Calculated properties

Compound & Symmetry & System & Theory & Remark & Result & lab value \\
\hline
ScNb$_2$B$_6$ & P6/mmm & (10-10) surface, film 4.6 angstroms in thickness & PBEsol+DMFT & - & largest lasting moment of a d shell in the paramagnet 0.131 μB; largest instantaneous moment of a d shell 1.698 μB; mass enhancement of the quasiparticles 1.069 & - \\
NaCdSb & P4/nmm & Al$_{Cd}$, site fraction 1/8 & PBEsol & doubtful & substitution energy 0.35 eV & - \\
Zr$_2$RuGa$_3$ & P6$_3$/mmc & - & PET-OMat-S (machine-learned potential) & - & formation energy -0.59 eV per atom & - \\
MnPt$_3$ & P6$_3$/mmc & - & PBEsol+DMFT & - & largest lasting moment of a d shell in the paramagnet 3.950 μB; largest instantaneous moment of a d shell 4.055 μB & - \\
TeSe$_5$ & C2 & (1 0 0) surface, film 5.3 angstroms in thickness & PBEsol & - & electron affinity 5.38 eV & - \\
Rh7Sn & Fm-3m & Pb substituting for Sn, 1 in 4 & HSE06 & - & substitution energy 1.46 eV & - \\
YAl$_6$ & P4/nbm & - & LAK & - & density of states within about 0.4 eV of the Fermi level 0.257 states/eV per atom & - \\
Mg$_5$Ag$_6$Al & C2/m & Al$_{Ag}^{0}$ (next to 6 Ag, 1 Al and 7 Mg), 24 atoms/cell & HISS & - & density of states within about 0.4 eV of the Fermi level 0.227 states/eV per atom & - \\
MgCdTe$_2$ & Pmc2$_1$ & (1 1 0) surface, film 11.9 angstroms in thickness & PBEsol & - & electron affinity 3.78 eV & - \\
KSmPdO$_3$ & C2/m & (1 0 0) surface, film 6.3 angstroms in thickness & r2SCAN & doubtful: the cell isn't fully relaxed & largest spin moment on one atom 5.019 μB & - \\
Cs$_4$Cu$_3$AgO$_4$ & Fmm2 & - & MACE-MPA-0 (machine-learned potential) & - & bulk modulus 23 GPa & - \\
Sr4Ti3O10 & I4/mmm & In substituting for Sr (9-fold site), 12.5% In & r2SCAN & - & computed widest gap near the Fermi level 2.566 eV; computed gap between filled and empty levels 0.000 eV & Sr4Ti3O10 (I4/mmm): band gap 3.39 eV (film, 49.3 nm, in the basal plane, ellipsometry and reflectivity) \\